crystal  symmetry  case  method  result  measured
SiO2  I41/amd  -  B3LYP  calculated widest gap near the Fermi level 8.293 eV; calculated gap between filled and empty levels 8.293 eV  SiO2 (amorphous, fused silica): band gap 8.9 eV
GeO<sub>6</sub>Si<sub>2</sub>  C2  neutral silicon on the germanium site, supercell of 36 atoms  HSE06@PBE  calculated widest gap near the Fermi level 6.848 eV; calculated gap between filled and empty levels 6.848 eV  -
ordered Mg<sub>0.5</sub>Zn<sub>0.5</sub>O  P-4m2  substitutional copper on the zinc site, substituted fraction x = 1/8  r2SCANh  calculated widest gap near the Fermi level 1.653 eV; calculated gap between filled and empty levels 0.000 eV; net spin moment of the cell 1 μB; largest spin moment on one atom 0.648 μB  Mg0.5Zn0.5O (alloy, P63mc): band gap 4.5 eV (film)
ordered GeS<sub>0.5</sub>Se<sub>0.5</sub>  -  substitutional antimony on the sulfur site (site 1 of 2) in a sheet, x_Sb = 12.5%  HSEsol  calculated widest gap near the Fermi level 0.997 eV; calculated gap between filled and empty levels 0.000 eV; largest spin moment on one atom 0.138 μB  -
ordered Mg<sub>0.8</sub>Zn<sub>0.2</sub>O  R-3m  substitutional chlorine on the oxygen site (site 3 of 3), substituted fraction x = 1/20  HSEsol  calculated widest gap near the Fermi level 3.598 eV; calculated gap between filled and empty levels 0.000 eV  -
BeO<sub>2</sub>Zn  P3m1  -  r2SCAN+D4  calculated widest gap near the Fermi level 2.673 eV; calculated gap between filled and empty levels 2.673 eV  -
LiNbO<sub>2</sub>  P6<sub>3</sub>/mmc  neutral vacant oxygen site, supercell of 32 atoms  HSE06  calculated widest gap near the Fermi level 1.791 eV; calculated gap between filled and empty levels 1.791 eV  -
HfO<sub>4</sub>Si  Cmmm  neutral vacant oxygen site (next to 2 Si), supercell of 24 atoms  RPBE  calculated widest gap near the Fermi level 1.972 eV; calculated gap between filled and empty levels 0.262 eV  undoped HfO4Si (amorphous): band gap 6.0 eV
Ag<sub>2</sub>AlGaSe<sub>4</sub>  I-4  -  r2SCAN  calculated widest gap near the Fermi level 1.302 eV; calculated gap between filled and empty levels 1.302 eV  -
C<sub>2</sub>GeSi<sub>4</sub>Sn  Pm  -  revPBE  calculated widest gap near the Fermi level 0.304 eV; calculated gap between filled and empty levels 0.304 eV  -
CsCaH3  R-3m  neutral Ca vacancy, under -1% of biaxial strain in the (111) plane (on the ordered crystal's own axes), 45-atom cell  HSE06  calculated widest gap near the Fermi level 3.557 eV; calculated gap between filled and empty levels 0.083 eV; net spin moment of the cell 2 μB; largest spin moment on one atom 0.124 μB  -
InAl5PAs5  Cm  -  r2SCAN  calculated widest gap near the Fermi level 1.553 eV; calculated gap between filled and empty levels 1.553 eV  -